AgGaSn (I4mm); PET-OMat-S (machine-learned potential) (remark: without LO-TO splitting); highest Γ-point phonon frequency 120 cm^-1
CaGeF₄ (P4/nmm, No. 129); PET-MAD-S 1.6+D3(BJ) (machine-learned potential) (remark: without LO-TO splitting); highest Γ-point phonon frequency 531 cm^-1
ScYAl₂O₆ (R32, No. 155); MACE-MPA-0 (machine-learned potential) (remark: without LO-TO splitting); highest Γ-point phonon frequency 749 cm^-1
Li₄BN₂Cl (P4/mmm, No. 123); PET-OMAD-S (machine-learned potential) (remark: without LO-TO splitting); highest Γ-point phonon frequency 1656 cm^-1
Sr2PbSnO6 (Fm-3m); MACE-MPA-0 (machine-learned potential) (remark: without LO-TO splitting); highest Γ-point phonon frequency 746 cm^-1
HfZrO₄ (P4̄m2, No. 115), -1.2% biaxial strain parallel to (001); PBEsol (remark: without LO-TO splitting); highest Γ-point phonon frequency 681 cm^-1
ScCuTe₂ (P3m1, No. 156); SevenNet-l3i5 (machine-learned potential) (remark: without LO-TO splitting); highest Γ-point phonon frequency 233 cm^-1
Cu₃Mn₃BiSb₂ (P3m1, No. 156); SevenNet-0 (machine-learned potential) (remark: without LO-TO splitting); highest Γ-point phonon frequency 193 cm^-1
Cu2InGaO4 (P-3m1), +3.38% shear strain between [1-100] and [0001]; PBEsol (remark: without LO-TO splitting); highest Γ-point phonon frequency 723 cm^-1
WMoIrAg (Pmm2, No. 25); SevenNet-0 (machine-learned potential) (remark: doubtful: it relaxed to a cell whose proportions differ from the given one's by over 8%; without LO-TO splitting); highest Γ-point phonon frequency 198 cm^-1
WC-type NbN; LDA (remark: without LO-TO splitting); highest Γ-point phonon frequency 563 cm^-1
CdZnS₂ (P3m1, No. 156); CHGNet 0.3.0+D3(BJ) (machine-learned potential) (remark: without LO-TO splitting); highest Γ-point phonon frequency 292 cm^-1
CuPt-ordered In₂PAs; PBEsol (remark: without LO-TO splitting); highest Γ-point phonon frequency 300 cm^-1
LiAg2Al (P4/mmm); MACE-MPA-0 (machine-learned potential) (remark: without LO-TO splitting); highest Γ-point phonon frequency 331 cm^-1
WMoSe₄ (P6̄m2, No. 187), +3.6% biaxial strain parallel to (0001), zero out-of-plane strain; GFN1-xTB (tight binding) (remark: without LO-TO splitting); highest Γ-point phonon frequency 288 cm^-1
LaY4N5 (R-3m), +1% biaxial strain in the (0001) plane; PET-MAD-S 1.6 (machine-learned potential) (remark: without LO-TO splitting); highest Γ-point phonon frequency 541 cm^-1
BaSrHfTiO₆ (Pmm2, No. 25), -1.5% biaxial strain parallel to (001); LDA (remark: without LO-TO splitting); highest Γ-point phonon frequency 866 cm^-1
CuAu-ordered GaAlN₂ (P4̄m2, No. 115), -1.5% biaxial strain parallel to (110); PBE (remark: without LO-TO splitting); highest Γ-point phonon frequency 679 cm^-1
Cu₂AlGaS₄ (I4̄, No. 82), -3% biaxial strain parallel to (001); r2SCAN+D4 (remark: without LO-TO splitting); highest Γ-point phonon frequency 465 cm^-1
RbZn₄As₃ (P4/mmm, No. 123), +1.5% biaxial strain parallel to (001), zero out-of-plane strain; PBE (remark: without LO-TO splitting); highest Γ-point phonon frequency 210 cm^-1
TaVN2 (Pmm2), -1% uniaxial strain along [100]; PET-OMAD-S (machine-learned potential) (remark: without LO-TO splitting); highest Γ-point phonon frequency 640 cm^-1
LuH2Cl (P6/mmm), on the lattice of YH2Cl; PBEsol (remark: without LO-TO splitting); highest Γ-point phonon frequency 1287 cm^-1
Mo₃Te (Fm3̄m, No. 225); PET-OMat-S (machine-learned potential) (remark: without LO-TO splitting); highest Γ-point phonon frequency 182 cm^-1
CuAu-ordered InGaSb2 (P-4m2); LDA (remark: without LO-TO splitting); highest Γ-point phonon frequency 205 cm^-1
TiMoRu3Co3 (P4mm); MACE-MPA-0 (machine-learned potential) (remark: without LO-TO splitting); highest Γ-point phonon frequency 220 cm^-1
lonsdaleite Ge, -0.75% biaxial strain parallel to (0001); SevenNet-l3i5 (machine-learned potential) (remark: without LO-TO splitting); highest Γ-point phonon frequency 223 cm^-1 [experiment: unstrained Ge (4-layer polytype, P63/mmc): highest zone-centre phonon 299 cm⁻¹ (powder, Raman)]
IrPt2NiSi4 (Pm); MACE-MPA-0 (machine-learned potential) (remark: without LO-TO splitting); highest Γ-point phonon frequency 415 cm^-1
Ge₂BiSb₃S₈ (C222, No. 21); MACE-MPA-0 (machine-learned potential) (remark: without LO-TO splitting); highest Γ-point phonon frequency 263 cm^-1
Au₂GaBC₂ (P6̄m2, No. 187); SevenNet-0 (machine-learned potential) (remark: without LO-TO splitting); highest Γ-point phonon frequency 880 cm^-1
Mg2Si (Fm-3m); PBE (remark: without LO-TO splitting); highest Γ-point phonon frequency 274 cm^-1 [experiment: highest zone-centre phonon 266.9 cm⁻¹ (300 K, infrared-active TO mode)]
Hg4S3Se (C2/m); SevenNet-l3i5 (machine-learned potential) (remark: without LO-TO splitting); highest Γ-point phonon frequency 214 cm^-1
Cu₂O (Pn3̄m, No. 224), -1.2% biaxial strain parallel to (111); PBEsol (remark: without LO-TO splitting); highest Γ-point phonon frequency 669 cm^-1 [experiment: unstrained Cu2O (cuprite, Pn-3m): highest zone-centre phonon 605 cm⁻¹ (single crystal, infrared reflectance with Kramers-Kronig transformation)]